First-principles data

We ran r2SCAN on In2O3 [Pnma] and found that its volume per atom is 11.9 Å³ per atom. Measurements on In2O3 (R-3c) find a volume of 12.61 Å³/atom (diffraction).